Q: What does PET-OMat-S (machine-learned potential) give for rhombohedral TiNb2Ru4Al in R-3m, rhombohedral?
A: The volume is 15.2 Å³ per atom.

Q: What does PET-MAD-S 1.6+D3(BJ) (machine-learned potential) give for monoclinic C6H18Si2Po in C2/c, monoclinic?
A: The volume is 11.0 Å³ per atom.

Task: estimate the PET-OMAD-S (machine-learned potential) result for orthorhombic Y4PbPTe2 in Imma, orthorhombic.
Answer: volume 27.1 Å³ per atom

Q: What does DFT (r2SCAN) give for cubic KSbN2 in Fd-3m, cubic (remark: doubtful: two programs disagree under PBEsol)?
A: The volume is 21.6 Å³ per atom.

Q: What does DFT (r2SCAN) give for Cs3Rb2CuBiSb in R3m (at 4 GPa)?
A: The volume is 36.1 Å³ per atom.

Task: estimate the PET-OMat-S (machine-learned potential) result for tetragonal RuCo2CuAl4 in I4/mmm, tetragonal ((001)-plane biaxial strain: +0.75%).
Answer: volume 12.6 Å³ per atom

Q: What does DFT-PBEsol give for rhombohedral Cr2InC in R3m, rhombohedral?
A: The volume is 12.1 Å³ per atom.

Task: estimate the DFT (r2SCAN) result for Zr2Si in P63/mmc.
Answer: volume 18.9 Å³ per atom
In the lab, Zr2Si (I4/mcm) shows a volume of 19.39 Å³/atom (diffraction).

Task: estimate the DFT-PBEsol result for tetragonal BaMgIn3 in I-4m2, tetragonal (at a pressure of 3 GPa).
Answer: volume 26.6 Å³ per atom

Task: estimate the rVV10 result for nevskite (BiSe) (under uniaxial strain of -1.5% in the [1-100] direction).
Answer: volume 30.9 Å³ per atom
Measurements on unstrained BiSe (Fm-3m) find a volume of 26.87 Å³/atom (diffraction).

Task: estimate the PET-OMAD-S (machine-learned potential) result for rhombohedral SiGe3 in R3m, rhombohedral.
Answer: volume 22.0 Å³ per atom

Q: What does hybrid DFT (HSE06) give for CaMgHg2Zn3S7 in Cm (at 2 GPa)?
A: The volume is 22.6 Å³ per atom.

Task: estimate the DFT-PBEsol result for hexagonal AuNiS2 in P63/mmc, hexagonal.
Answer: volume 16.7 Å³ per atom

Task: estimate the DFT-PBEsol result for trigonal Sn3Hf3C4Ge2 in P3m1, trigonal (at a pressure of 1 GPa).
Answer: volume 18.3 Å³ per atom

Task: estimate the hybrid DFT (HSE06) result for monoclinic Rb2PdHg2Cl8 in C2/m, monoclinic.
Answer: volume 30.5 Å³ per atom
In experiments on Rb2PdHg2Cl8 (C2/m), the volume is 27.85 Å³/atom (diffraction).

Task: estimate the r2SCAN+D3(BJ) result for Sr2FeO3Cl in P4/nmm.
Answer: volume 15.7 Å³ per atom
As measured, it has a volume of 15.72 Å³/atom (diffraction).